DFT results

[PBE] orthorhombic Ge2N2O (space group Cmc2_1, no. 36): volume = 14 Å³ per atom [experimental value: volume 13.68 Å³/atom (diffraction)]
[Buckingham (force field)] TiO2 (space group Pnma), -4.5% biaxial strain in the (001) plane (remark: doubtful: it relaxed to a cell whose proportions differ from the given one's by over 8%): volume = 16 Å³ per atom [experimental value: unstrained TiO2 (P42/mnm): volume 10.41 Å³/atom (diffraction)]
[non-SCC DFTB (tight binding)] gamma-Si3N4 (space group Fd-3m): volume = 9 Å³ per atom [experimental value: Si3N4 (P63/m): volume 10.42 Å³/atom (diffraction)]
[PET-OMAD-S (machine-learned potential)] cubic Ba2ZrTiO6 (space group Fm-3m, no. 225): volume = 14 Å³ per atom